| Crystal | Symmetry | System | Method | Remark | Result | expt. |
|---|---|---|---|---|---|---|
| Ag2TeS3 | Cc | (010) surface, 11.4 Å film | DFT-r2SCAN | - | ionization potential 5.34 eV | - |
| (110) Hf3TaRh2 surface | P4/mmm | 6.9 Å thick film | DFT-HSE06 | - | calculated band gap 0.00 eV | - |
| Mn5Te6 | R-3 | - | DFT-HSE06 | doubtful: it relaxed to a cell whose proportions differ from the given one's by over 8% | volume 26.6 Å³/atom | - |
| Au3SbBi2 | Cmcm | (100) surface, 13.6 Å film | DFT-HSE06 | doubtful: it includes the strain energy of another functional's geometry | surface energy 0.52 J/m2 | - |
| NiFe2Se4 | C2/m | (001) surface, 15.6 Å film | DFT-r2SCAN | doubtful | magnetic moment 0.59 μB/atom | - |
| MgPt3O6 | Cmmm | - | DFT-r2SCAN | - | lattice constant a 7.094 Å; lattice constant b 9.909 Å; lattice constant c 3.187 Å | - |
| NiCuAl2 | R3m | (11-20) surface, 5.5 Å film | DFT-PBEsol | - | surface energy 1.50 J/m2 | - |
| NiAs-type ScTe | - | B replacing Te (B_{Te}), 25% B doping | r²SCAN-L | - | density of states within about 0.4 eV of the Fermi level 0.802 states/eV per atom | - |
| Ti6ZnBi | P-6m2 | neutral Ti vacancy (V_{Ti}) (site 1 of 2), supercell of 24 atoms | DFT-r2SCAN | - | mean outward shift of the defect site's first shell of neighbours -0.005 Å; largest shift of a host atom 0.147 Å | - |
| Ti4N2AsSb | P-6m2 | Si replacing As (Si_{As}), 1 out of 4 | DFT-PBEsol | - | density of states within about 0.4 eV of the Fermi level 0.558 states/eV per atom | - |
| cinnabar-type HgSe | P3221 | Si replacing Se (Si_{Se}), 3.7% Si doping | HSE06+D3(BJ) | doubtful | calculated widest gap near the Fermi level 0.583 eV; calculated gap between filled and empty levels 0.583 eV | undoped HgSe (F-43m): band gap = 0.0 eV (zero-gap material) |
| (001) KZrF5 surface | Immm | 13.7 Å thick film | DFT (LDA) | - | calculated smallest direct gap 5.734 eV | - |
| Sn3PS4F3 | R3 | neutral H interstitial (H_{i}), supercell of 33 atoms | DFT-HSE06 | - | calculated widest gap near the Fermi level 1.878 eV; calculated gap between filled and empty levels 0.518 eV; net spin moment of the cell 1 μB; largest spin moment on one atom 0.210 μB | - |
| TaMo3Se4Te4 | Cm | neutral O interstitial, 24-atom cell | DFT-PBEsol | - | density of states within about 0.4 eV of the Fermi level 0.300 states/eV per atom | - |
| trirutile Ta2VO6 | - | Li replacing Ta (Li_{Ta}), 1 out of 8 | DFT-PBEsol | not the ground state | net spin moment of the cell 8 μB; largest spin moment on one atom 1.573 μB | - |
| InSc3O6 | Cm | - | DFT (LDA) | - | hole mass (harmonic mean over directions) 2.518 m_e | - |
| Ti3Se4 | P63/m | N replacing Se (N_{Se}) (6-fold site), 6.25% N doping | DFT-r2SCAN | - | density of states within about 0.4 eV of the Fermi level 0.579 states/eV per atom | - |
| (110) FeCoGaSi surface | F-43m | 5.9 Å thick film | DFT-r2SCAN | doubtful: the cells may be in different spin or electronic states, so their differences needn't come from the stated change | density of states within about 0.2 eV of the Fermi level 0.704 states/eV per atom | - |
| Ta2WMoC4 | P3m1 | - | HSE12s | - | density of states within about 0.4 eV of the Fermi level 0.395 states/eV per atom | - |
| Na5HCl3F | Cm | - | vdW-DF2 | doubtful: it includes the strain energy of another functional's geometry | energy of mixing from Na5HF4 and Na5HCl4 in the C2/m structure 33.28 meV/atom | - |
| MgTi2Sn | P4/mmm | neutral Mg vacancy, 32-atom cell | DFT-PBEsol | - | density of states within about 0.4 eV of the Fermi level 1.042 states/eV per atom | - |
| lime (CaO) | - | Sc replacing Ca (Sc_{Ca}), 12.5% Sc doping | DFT-r2SCAN | - | lattice constant a 4.738 Å; mean distance from the doped site to its 6 nearest neighbours 2.262 Å; change in volume per atom -3.490 % | - |
| BaPdLiZn | R3m | - | DFT-HSE06 | - | calculated band gap 0.00 eV | - |
| Sb2SeTe2 | P21/m | neutral Sb vacancy (V_{Sb}) (next to 1 Se and 5 Te), 40-atom supercell, referenced to the pure elements | rVV10 | doubtful | formation energy 1.34 eV | - |
| (311) PtAg3 surface | Pm-3m | 3.6 Å thick film | HSE03 | doubtful | work function 4.32 eV | - |
| (010) ScMoB2 surface | Amm2 | 6.5 Å thick film | DFT-r2SCAN | - | density of states within about 0.2 eV of the Fermi level 0.643 states/eV per atom | - |
| (100) Mg5Sb surface | Cmmm | 11.1 Å thick film | DFT-r2SCAN | - | calculated band gap 0.00 eV | - |
| Cu2ZnSnS4 | I-42m | Be substituting for Sn, 1 in 4 | sX-LDA | - | calculated widest gap near the Fermi level 0.891 eV; calculated gap between filled and empty levels 0.000 eV; largest spin moment on one atom 0.152 μB | - |
| Ba4Mg4SiGe3 | Pm | - | DFT-r2SCAN | - | mean distance from Si to its 4 nearest neighbours 2.900 Å; mean distance from Ge to its 4 nearest neighbours 2.924 Å | - |
| monoclinic Ag2CO3 | - | - | DFT-HSE06 | - | calculated widest gap near the Fermi level 2.051 eV; calculated gap between filled and empty levels 2.051 eV | band gap = 2.36 eV (monoclinic, powder, UV-vis diffuse reflectance) |
| (11-20) Cs2SiH6 surface | P-3m1 | 5.7 Å thick film | DFT-HSE06 | - | calculated smallest direct gap 2.674 eV | - |
| (111) L12 VCo3 surface | - | 10.0 Å thick film | DFT-PBEsol | doubtful | density of states within about 0.2 eV of the Fermi level 1.072 states/eV per atom; spin polarisation near the Fermi level -37.84 %; largest spin moment on one atom 1.153 μB | - |